Simulation summary

compound  symmetry  case  lab value  theory  result
SrCuTeF  P4/nmm, #129  -  -  r2SCANh  computed least direct gap 2.51 eV; density 5.97 g/cm³; energy above competing phases -7 meV/atom
Mg3NiS4  Pm-3m, #221  -  -  r2SCAN+rVV10  formation energy -1.4 eV per atom
Na2GeTaO5F  Pc, #7  -  -  DFT (r2SCAN)  density 5.94 g/cm³; energy above competing phases 77 meV/atom; cohesive energy 5.42 eV/atom
In2O2(CN2)  P2/m, #10  -  -  DFT (r2SCAN)  volume 14 Å³ per atom
vanadium antimonate  I41md, #109  -  -  G₀W₀@HSE06  least direct gap within one spin by G0W0 from HSE06 2.69 eV; splitting of the conduction edge between the spins by G0W0 from HSE06 0.26 eV; band gap by G0W0 from HSE06 2.10 eV; splitting of the valence edge between the spins by G0W0 from HSE06 2.19 eV
CaB4  Pnma  -  -  DFT (r2SCAN)  computed band gap 0.0 eV
PbMnF6  R-3m  -  -  r2SCAN+U  formation energy -2.4 eV per atom
RbOH·4H2O  Amm2, #38  -  -  r2SCAN+rVV10  formation energy -1.1 eV per atom
MnTi(BO3)2  R-3, #148  element: Mn  -  PBEsol+U+V  mean U by linear response 6.77 eV; mean V to the ligands by linear response 0.80 eV; d share of the valence-band top by PBEsol+U+V 22 %
YNi4Au  F-43m, #216  without spin polarization  -  DFT (r2SCAN)  shear modulus 74 GPa; Young's modulus 192 GPa
Lu2Sn3Ge  Pmma  -  -  DFT (r2SCAN)  magnetic moment 0.0 μB per atom
calcium dichloride  Fm-3m, #225  -  CaCl2 (Pnnm): formation enthalpy = -795.4 kJ/mol (quoted from a thermochemical compilation)  vdW-DF-cx  formation energy -2.6 eV per atom
LiY2Tl  Fm-3m, #225  -  -  DFT (r2SCAN)  magnetic moment 0.1 μB per atom
BiTeBr  Pnma  -  -  r2SCAN+D4  volume 34 Å³ per atom
W2CoNiSi2  Cmcm, #63  -  -  DFT (r2SCAN)  magnetic moment 0.0 μB per atom
cesium thioantimonate(V)  Pnma, #62  -  -  r2SCAN+rVV10  magnetic moment 0.0 μB per atom
K2MoCl4  I4/mmm, #139  -  -  r2SCAN+rVV10  formation energy -1.8 eV per atom
WMo4B3  I4/mcm  -  -  DFT (PBE)  bulk modulus 300 GPa
cristobalite-type boron orthophosphate  -  wavelength: 1064  size of the birefringence = 0.0052 (at 1014 nm)  crystal optics for second-harmonic generation (r2SCAN's bands, shifted to HSE06's gap)  birefringence at 1064 nm 0.006
K2WTcO6  P4/mmm, #123  -  -  DFT (r2SCAN)  density 6.28 g/cm³; cohesive energy 5.45 eV/atom
CaMnTc2O6  R3, #146  -  -  r2SCAN linear response, Monte Carlo  Curie temperature by linear response 537 K
MnTi3N4  R-3m, #166  -  -  DFT (r2SCAN)  magnetic moment 0.0 μB per atom
ScZn3  P63/mmc, #194  -  -  DFT (r2SCAN)  magnetic moment 0.0 μB per atom
BaAgZnP2  I-4m2, #119  -  -  DFT (r2SCAN)  density 5.68 g/cm³; cohesive energy 3.22 eV/atom; states at Fermi level 0.40 per eV per atom